According to DFT (PBEsol), NiSi (space group #59) has a ΔHf of -0.55 eV/atom. When NiSi (Pnma) is measured, the formation enthalpy is -86.3 kJ/mol. At the MACE-MPA-0 (machine-learned potential) level, Al2As3Ga4P3 (space group #8) shows a volume of 22.3 A^3/atom. At the RPBE level, L12 Cu3Pt shows a volume of 13.4 A^3/atom. According to DFT (PBE), wurtzite AlN (10-10) (8.1 Å thin film) has a mean NN distance of 1.832 Å, a separation of the film's two opposite outermost atomic planes of 6.231 Å and a shortest interatomic distance d_min of 1.775 Å. According to DFT-LDA, Ni2Si (space group #189) has a DOS within ~0.4 eV of EF of 0.444 states/eV per atom. According to CHGNet 0.3.0+D3(BJ) (machine-learned potential), ClO8Y6 (space group #2) (pair in the middle configuration) has a defect pairing energy (negative when pairing is favourable) of 0.726 eV. According to PBE+D3(BJ), a 2D form of Cl2N2NbW (space group #8) (1 ML) has a mean NN distance of 2.185 Å, an out-of-plane distance between the outermost atoms of 2.874 Å, an a-axis length of 3.096 Å and a unit cell dimension b of 5.372 Å. According to DFT (PBE), a neutral vacancy on the F sublattice in BiF6Rb (space group #148) (+2% biaxial strain in the (0001) plane, 24-atom supercell) has a net spin magnetisation per cell of 1 μB and a largest local magnetic moment (spin contribution) of 0.170 μB. According to DFT (PBE), a sheet of WSSe (space group P-3m1) (1 layer) (remark: doubtful) has a conduction band minimum below the vacuum level of 3.13 eV. At the HSE06+D3(BJ) level, LaOS (1 1 0) (space group #64) (8.0 Å thin film) shows a calculated Eg of 2.92 eV. Measurements on LaOS (Cmce) find an optical gap of 2.56 eV (the onset of absorption within the sulphur pairs, at an unstated temperature, by diffuse reflectance, on a powder). According to DFT-LDA, Mo2SSe2Te (space group #156) has a calculated maximum gap around the Fermi energy of 0.414 eV and a calculated electronic gap between occupied and empty levels of 0.414 eV. According to DFT (PBE), Fe (1 1 1) (space group #225) (3.9 Å thin film) (remark: doubtful: it includes the strain energy of another functional's geometry) has a specific surface energy of 2.55 J/m2. In experiments on Fe (Im-3m), the mean surface energy is 2.1 J/m² (generally measured just below the melting point). According to DFT (PBE), a neutral vacancy on the Si sublattice in AlNaSi (space group #67) (-1% biaxial strain in the (110) plane, 24-atom supercell) has an average outward movement of the atoms coordinating the defect site of -0.042 Å and a maximum host-atom displacement of 0.055 Å. According to r2SCAN meta-GGA, the (110) surface of MgCrO4 (space group I41/amd) (9.4 Å film) (remark: doubtful) has a mean NN distance of 1.725 Å, a separation of the film's two opposite outermost atomic planes of 8.948 Å and a shortest interatomic distance d_min of 1.657 Å. According to DFT (PBEsol), Ag2Al5Ni (1 1 0) (space group #25) (4.7 Å thin film) has a mean NN distance of 2.567 Å, a separation of the film's two opposite outermost atomic planes of 2.586 Å and a shortest interatomic distance d_min of 2.405 Å. At the HSE06 hybrid DFT level, ClCs2PTi (11-20) (space group #187) (4.3 Å thin film) (remark: doubtful: this k-mesh is coarse for a metal) shows a conduction band minimum below the vacuum level of 1.84 eV. According to DFT (PBE), a 2D form of AsCd2O6P (remark: doubtful) has a conduction band minimum below the vacuum level of 6.30 eV. According to DFT (PBE), AlGa2P3 (1 0 0) (space group #44) (5.8 Å thin film) (remark: doubtful: it includes the strain energy of another functional's geometry) has a specific surface energy of 0.88 J/m2. According to DFT (PBE), CaCr2S4 (space group #227) has a ρ of 3.080 g cm⁻³, a mean NN distance of 2.477 Å, an a-axis length of 10.55 Å and a mean separation ⟨d⟩ between calcium and its 4 closest neighbors of 2.641 Å. According to LDA+U, Th2S3-type O3Ti2 (1 0 0) (11.7 Å thin film) has a workfunction of 4.68 eV. Measurements on O3Ti2 (R-3c) find a work function of 3.9 eV (single crystal, (10-12) face, UHV cleaved). According to DFT (PBEsol), Al2GaSb3 (1 0 0) (space group #44) (8.7 Å thin film) has an E_vac − E_VBM of 4.77 eV. At the SevenNet-0 (machine-learned potential) level, GaH3Zr (space group #63) shows a ΔHf of -0.20 eV/atom. At the PBE+D3(BJ) level, a 2D form of BiSbTe3 (space group #160) (1 ML) shows a cleavage energy of 0.47 J/m2. At the DFT (PBEsol) level, CuTh2 (space group #140) shows a C33 of 116.1 GPa, a C44 of 38.34 GPa, a Poisson's ratio (Voigt–Reuss–Hill average) of 0.320, a longitudinal wave speed cL in a polycrystal of 3.260 km s⁻¹, a polycrystalline transverse sound velocity of 1.677 km s⁻¹ and a Debye temperature from elastic wave velocities of 192.8 K. According to DFT (PBE), NiHfO3 (space group R-3) has a Debye temperature from elastic wave velocities of 415.8 K. According to DFT (PBEsol), CFe3 (space group #167) has a net magnetic moment μ of 1.29 μB per atom. When CFe3 (cementite, Pnma) is measured, the saturation moment per atom is 1.2 μB (291 K, average per Fe atom at 18 C). According to revPBE, HfNTi (1 0 0) (space group #65) (13.9 Å thin film) has a workfunction of 2.79 eV. According to DFT (PBEsol), a (110) film of GaAs (about 10 Å thick, with N for the outermost As) has a mean NN distance of 2.183 Å, an out-of-plane distance between the outermost atoms of 6.763 Å and a shortest interatomic distance between a substituted site and the remainder of the film of 1.908 Å. According to DFT (PBEsol), AgSb3Ta2 (space group #115) has an a-axis length of 3.829 Å and a unit-cell parameter c of 8.330 Å. According to DFT (PBEsol), Sn incorporated on the Nb sublattice in Li2NbO6Ta (space group #146) (1 of 4 replaced) has a net spin magnetisation per cell of 0.999 μB and a largest local magnetic moment (spin contribution) of 0.086 μB. At the DFT (PBE) level, a (0001)-oriented slab of Ni (film thickness ~8 Å) shows a net magnetic moment μ of 0.66 μB per atom. According to DFT (PBEsol), the (110) surface of zinc-blende InP (space group F-43m) (16.6 Å film) has a conduction band minimum below the vacuum level of 4.21 eV. In the lab, the (110) surface of InP (F-43m) shows an electron affinity of 4.38 eV (single crystal, (110) face, photoelectric threshold minus gap).